First-principles data

formula  space group  case  method  atomic volume [Å^3/atom]  experiment
W3MoO12  P4, No. 75  -  PBEsol  13.5  -
CoTi  Pm-3m  -  optB86b-vdW  12.8  -
CSi3  P-4m2, No. 115  -  PET-OMAD-S (machine-learned potential)  14.6  -
CoZnO2  P3m1, No. 156  no spin  PBEsol  10.8  -
Ti3NiSi4  Pm, No. 6  +1.5% uniaxial strain along [001]  PBE  14.3  -
TiSi2O6  C222  -  PBEsol  15.9  -
NaLiBi2O6  R3, No. 146  -  MACE-MPA-0 (machine-learned potential)  13.1  -
Sr2ZrTiO6  P4/mmm, No. 123  -  PBE  13.5  -
body-centered cubic gold  -  -  SCAN  17.1  Au (Fm-3m): volume 16.88 Å³/atom (293 K, diffraction)
RuCoNi2Si8  P4mm, No. 99  +0.5% biaxial strain in the (001) plane  PET-OMat-S (machine-learned potential)  13.7  -
AuAgGa2  Fm-3m, No. 225  at 6 GPa  PBEsol+D3(BJ)  15.5  -
ZrSi5Ge6  C2, No. 5  -  r²SCAN  22.7  -